DFT (PBEsol) predicts that molybdenum mononitride in Pm-3m has a volume of 11.3 Å³/atom. Measurements on MoN (P63mc) find a volume of 10.01 Å³/atom (diffraction).
DFT (PBEsol) gives 4H-silver in P63/mmc (-1% axial strain in the [11-20] direction) a volume of 16.6 Å³/atom. When unstrained Ag (P63/mmc) is measured, the volume is 18.04 Å³/atom (diffraction).
DFT (PBEsol) predicts that Mg2ScWO6 in R3 (R3 order with 100% unlike pairs) has a volume of 10.9 Å³/atom.
MACE-MPA-0 (machine-learned potential) gives arsenic(III) sulfide in R-3c a volume of 25.3 Å³/atom. Measurements on As2S3 (P21/c) find a volume of 23.14 Å³/atom (diffraction).
DFT (PBEsol) gives VCo4Ga3 in Cmcm (pressurized to 5 GPa) a volume of 11.2 Å³/atom.
r2SCAN meta-GGA gives RbK2Cu3P2 in R-3m a volume of 23.7 Å³/atom.
PET-MAD-S 1.6+D3(BJ) (machine-learned potential) gives Na2MgSiS4 in I-42m a volume of 19.5 Å³/atom.
GAM gives RuFeO3 in R3c (remark: doubtful: the cell isn't fully relaxed) a volume of 10.9 Å³/atom.